{"formula": "intermetallic Re4Os11Cu", "sg": "Amm2, #38", "case": "NSP calculation", "xc": "r2SCAN", "density [g/cm³]": 21.44, "cohesive energy [eV/atom]": 7.71, "states at Fermi level [per eV per atom]": 0.553}
{"formula": "Rb3Zr2I6Br", "sg": "C2/c, #15", "xc": "r2SCAN+rVV10", "density [g/cm³]": 4.53, "energy above competing phases [meV/atom]": 55, "cohesive energy [eV/atom]": 3.44}
{"formula": "beryllium selenide Be10Se11", "sg": "C2/m, #12", "xc": "a learned potential, on slabs that it relaxed and DFT didn't", "mean surface energy of the equilibrium shape, from slabs that a learned potential relaxed and DFT didn't [J/m²]": 0.48, "share of the equilibrium shape on its main form of face, from slabs that a learned potential relaxed and DFT didn't [%]": 58, "flatness of the equilibrium shape, from slabs that a learned potential relaxed and DFT didn't": 2.44, "elongation of the equilibrium shape, from slabs that a learned potential relaxed and DFT didn't": 1.4, "sphericity of the equilibrium shape, from slabs that a learned potential relaxed and DFT didn't": 0.74}
{"formula": "Sr5Pt2CuAgSb4Cl2", "sg": "P3m1, #156", "xc": "r2SCAN+rVV10", "energy of formation [eV/atom]": -1.17}
{"formula": "scandium platinum boride Sc2Pt6B", "sg": "Fm-3m, #225", "xc": "r2SCAN", "net moment [μB/atom]": 0.00}
{"formula": "cerium hafnium oxide CeHf7O16", "sg": "P1, #1", "xc": "DD-r2SCANH with spin-orbit coupling", "calculated band gap [eV]": 4.06}
{"formula": "LaLuB2O6(100) slab", "sg": "P-1, #2", "xc": "r2SCAN", "surface energy [J/m2]": 0.95}
{"formula": "C14 ScFe2", "expt.": "net moment 0.773 μB/atom (at 4 K, from magnetisation isotherms, on a powder)", "xc": "r2SCAN", "largest atomic moment [μB]": 2.49, "magnetisation [T]": 0.91, "size of the spin polarisation at Fermi level [%]": 50, "lead of parallel spins over the best other order [meV per magnetic atom]": 102}
{"formula": "Sc12V8C19", "sg": "P2/m", "xc": "r2SCAN", "net moment [μB/atom]": 0.00}
{"formula": "cobalt niobium telluride Co6NbTe4", "sg": "P4/mmm, #123", "xc": "r2SCAN", "net moment [μB/atom]": 0.00}
{"formula": "lanthanum copper selenide LaCu3Se3", "sg": "Pnma, #62", "case": "(010) surface plane", "xc": "r2SCAN+rVV10", "surface energy [J/m2]": 0.63}
{"formula": "intermetallic Ca4Cu3Ga(010) slab", "sg": "Pmc21, #26", "xc": "r2SCAN", "surface energy [J/m2]": 0.78}
{"formula": "barium copper oxide Ba4Cu3O7", "sg": "P42/mmc, #131", "xc": "r2SCAN+U", "density [g/cm³]": 5.90, "energy above competing phases [meV/atom]": 72}
{"formula": "intermetallic Sc5Zr2Ta3Os10", "sg": "C2/m, #12", "xc": "r2SCAN", "bulk modulus [GPa]": 228}
{"formula": "La4Zn3O4TeSe2S2", "sg": "I-4m2", "xc": "HSEsol", "calculated band gap [eV]": 2.07}
{"formula": "Hf (hafnium)", "sg": "P6/mmm, #191", "case": "(10-12) surface plane", "xc": "r2SCAN", "surface energy [J/m2]": 2.16}
{"formula": "strontium platinum oxide SrPtO3", "sg": "Pbca, #61", "xc": "r2SCAN", "shear modulus [GPa]": 41, "Young's modulus [GPa]": 106}
{"formula": "iron cobalt boride FeCo3B2", "sg": "Fmm2, #42", "xc": "r2SCAN", "energy of formation [eV/atom]": -0.22}
{"formula": "ordered HfGe0.5Si1.5", "sg": "Pmmn, #59", "case": "compare: mixture", "xc": "RPBE", "volume in RPBE [Å³ per atom]": 17.17, "formation energy in RPBE [eV per atom]": -0.494}
{"formula": "niobium indium carbide Nb3In2C2", "sg": "P-3m1, #164", "case": "(0001) surface plane", "xc": "the study of adsorption in HSE06+D4 (starting from r2SCAN's structures)", "adsorption energy of CO by HSE06+D4 [eV]": -0.27}
{"formula": "Zr2O3Te", "sg": "P21/c, #14", "xc": "r2SCAN+rVV10", "net moment [μB/atom]": 0.00}
{"formula": "barium zinc oxide Ba4Zn2O", "sg": "P4/nmm, #129", "case": "(001) surface plane", "xc": "r2SCAN", "adsorption energy of whole NH3 in r2SCAN [eV]": -0.54}
{"formula": "ScCl2 (scandium dichloride)", "sg": "P63/mmc, #194", "xc": "HSE06", "calculated band gap [eV]": 0.84}
{"formula": "potassium sodium gallium oxide KNa3Ga4O8", "sg": "P-4, #81", "xc": "HSE06", "energy of formation [eV/atom]": -1.91}